Computed values

Crystal & Space group & Case & experiment & Method & Remark & Result \\
\hline
ordered GeHf$_{0.5}$Zr$_{0.5}$O$_{3}$ & P4/mmm & at 10 GPa & - & DFT (PBE) & - & volume 13.2 Å^3/atom \\
MgZn$_{2}$Te$_{3}$ & P$\bar{4}$m2 & +4.5% shear strain between [100] and [001] & - & DFT (PBEsol) & - & CBM effective mass 0.11 m_0 \\
ordered HfS$_{0.5}$Se$_{1.5}$ & P$\bar{3}$m1 & P-3m1 order with 25% unlike pairs & - & DFT (PBEsol) & doubtful: it includes the strain energy of another functional's geometry & E$_{form}$ -1.46 eV atom⁻¹ \\
KNbH$_{3}$ & Pm$\bar{3}$m & +2% biaxial strain in the (111) plane & - & DFT (PBEsol) & - & strain energy 3.416 meV per atom; average in-plane stress (σ$_{xx}$ + σ$_{yy}$)/2 (tensile > 0) 2.741 GPa \\
Ba$_{4}$GeBr$_{4}$ & P$\bar{4}$3m & - & - & DFT (PBE) & - & volume 47.0 Å^3/atom \\
alpha-HGaO2 & Pnma & +0.75% uniaxial strain along [010] & HGaO2 (Pnma): a = 9.779, b = 2.966, c = 4.516 Å (diffraction, on the paper's own axes); unstrained HGaO2 (orthorhombic, Pnma): density = 5.23 g/cm³ (298 K) & DFT (PBEsol) & - & a-axis lattice constant 9.772 Å; lattice parameter b 2.998 Å; unit-cell edge length c 4.468 Å; density 5.213 g/cm³; mean nearest-neighbour distance 1.388 Å; shortest center-to-vertex distance in the H coordination polyhedron 1.042 Å \\
NbPtSe2Te2 & P2/m & at 1 GPa & - & DFT (LDA) & - & density of states within about 0.2 eV of the Fermi energy 0.738 states/eV per atom \\
CrFeAs$_{2}$ & P$\bar{3}$m1 & - & - & MACE-MPA-0 (machine-learned potential) & doubtful: it relaxed to a cell whose proportions differ from the given one's by over 8% & lowest q = 0 optical phonon frequency ν$_{opt}$ (minus sign if imaginary) 150.8 cm^-1 \\
InBN$_{2}$ & P3m1 & - & - & PET-MAD-S 1.6 (machine-learned potential) & - & E$_{form}$ 0.04 eV atom⁻¹ \\
MgCd2SSe2 & Imm2 & -1.2% biaxial strain in the (001) plane & - & AM05 & - & strain energy 1.258 meV per atom; average in-plane stress (σ$_{xx}$ + σ$_{yy}$)/2 (tensile > 0) -0.579 GPa \\
ordered Si$_{0.5}$Sn$_{0.5}$ & P$\bar{3}$m1 & - & - & DFT (PBEsol) & - & lowest q = 0 optical phonon frequency ν$_{opt}$ (minus sign if imaginary) 42.93 cm^-1 \\
Ge$_{3}$C & P$\bar{4}$m2 & +2% uniaxial strain along [100] & - & optB86b-vdW & - & density of states within about 0.2 eV of the Fermi energy 0.135 states/eV per atom; strain energy 2.476 meV per atom; axial stress under uniaxial loading (tensile positive) 2.401 GPa \\
Sr$_{2}$PtTeO$_{6}$ & I4/m & at 2 GPa & - & DFT (PBEsol) & - & volume 13.6 Å^3/atom \\
A15 Ta3Au & Pm-3n & +1.5% biaxial strain in the (110) plane & unstrained Ta3Au (Pm-3n): volume = 17.78 Å³/atom (diffraction) & DFT (PBEsol) & - & volume 17.6 Å^3/atom \\
ordered In$_{0.5}$Ga$_{0.5}$S$_{0.25}$Se$_{0.75}$ & P3m1 & +2% biaxial strain in the (0001) plane & - & PET-MAD-S 1.6+D3(BJ) (machine-learned potential) & - & volume 26.7 Å^3/atom \\
Ag$_{2}$HgIn$_{2}$S$_{5}$ & P3m1 & - & - & r²SCAN+rVV10 & doubtful & density of states within about 0.4 eV of the Fermi energy 0.317 states/eV per atom \\
Pb2AlTaO6 & P4/mmm & - & - & SevenNet-l3i5 (machine-learned potential) & - & bulk modulus B 171 GPa \\
Ga$_{2}$AlN$_{3}$ & Cmc2$_{1}$ & -1.6% biaxial strain in the (001) plane & Ga2AlN3 (alloy, P63mc): band gap = 4.09 eV (film, photoluminescence peak) & HSE06@PBE & - & calculated min. direct gap 4.072 eV \\
B$_{2}$NAs & Cm & on the lattice of B2NP & - & DFT (PBEsol) & - & density of states within about 0.2 eV of the Fermi energy 0.157 states/eV per atom; mean carrier speed at the Fermi energy 5.739 10⁵ m/s \\
CoFe & P2$_{1}$/m & - & Fe0.5Co0.5 (Pm-3m): saturation moment per atom = 2.42 μB (magnetization) & optB88-vdW & - & total magnetic moment per atom 2.11 μB per atom \\
FePdAgIn & F$\bar{4}$3m & - & - & DFT (PBEsol) & - & total magnetic moment per atom 0.78 μB per atom \\
NbTa & Pm-3m & - & - & DFT (LDA) & - & density of states within about 0.2 eV of the Fermi energy 1.428 states/eV per atom; mean carrier speed at the Fermi energy 5.507 10⁵ m/s; G$_{Hill}$ 50.23 GPa; E$_{Hill}$ 139.4 GPa; elastic stiffness coefficient c$_{11}$ 290.1 GPa; elastic stiffness coefficient c$_{12}$ 164.4 GPa \\
KTiPBr2 & P-6m2 & - & - & PET-MAD-S 1.6 (machine-learned potential) & - & elastic stiffness coefficient c$_{44}$ 23.77 GPa; Poisson's ratio (Voigt–Reuss–Hill average) 0.359 \\
MgZn5O6 & R3 & +3% biaxial strain in the (10-10) plane, other dimensions held & - & DFT (PBEsol) & - & mean nearest-neighbour distance 2.009 Å; shortest center-to-vertex distance in the Mg coordination polyhedron 2.006 Å; maximum distance from Mg to its first-shell neighbors 2.020 Å \\
HfCr$_{8}$B$_{12}$ & Immm & - & - & DFT (PBE) & - & total magnetic moment per atom 0.00 μB per atom \\
hexagonal close-packed nickel & - & -1.5% biaxial strain in the (0001) plane & - & DFT (PBEsol) & - & lowest q = 0 optical phonon frequency ν$_{opt}$ (minus sign if imaginary) 135.3 cm^-1 \\
Co$_{3}$Au$_{3}$Sb$_{2}$ & P4mm & - & - & DFT (PBEsol) & - & calculated electronic band gap 0.00 eV \\
Ce$_{2}$RuAlO$_{6}$ & P4/mmm & - & - & SevenNet-l3i5 (machine-learned potential) & - & E$_{form}$ -2.48 eV atom⁻¹ \\
AgIn$_{2}$ & R$\bar{3}$m & - & - & AM05 & - & E$_{form}$ 0.07 eV atom⁻¹ \\
ordered In$_{0.375}$Ga$_{0.625}$Te$_{0.125}$Se$_{0.875}$ & Cm & +0.8% biaxial strain in the (100) plane & - & PBE+D3(BJ) & - & volume 27.3 Å^3/atom \\
cadmium(II) chloride (CdCl$_{2}$) & R$\bar{3}$m & -0.75% uniaxial strain along [1-100] & unstrained CdCl2 (R-3m): volume = 24.94 Å³/atom (diffraction) & DFT (LDA) & - & volume 23.1 Å^3/atom \\
Hf$_{3}$Ir & P6$_{3}$/mmc & at 5 GPa & - & DFT (PBEsol) & - & a-axis lattice constant 5.869 Å; unit-cell edge length c 4.934 Å; density 16.42 g/cm³; mean nearest-neighbour distance 2.854 Å \\